{"formula": "fluorite-type BaCl2", "xc": "r2SCAN0", "volume [Å3/atom]": 32.8, "measured": "volume = 32.95 Å³/atom (diffraction)"}
{"formula": "Zr4V8N7", "sg": "Cmm2", "xc": "DFT-PBE", "volume [Å3/atom]": 11.7}
{"formula": "CrFe2SbO6", "sg": "P1", "xc": "r2SCAN+U", "volume [Å3/atom]": 11.0}
{"formula": "YEuN2", "sg": "P4/mmm", "xc": "DFT (r2SCAN)", "volume [Å3/atom]": 15.3}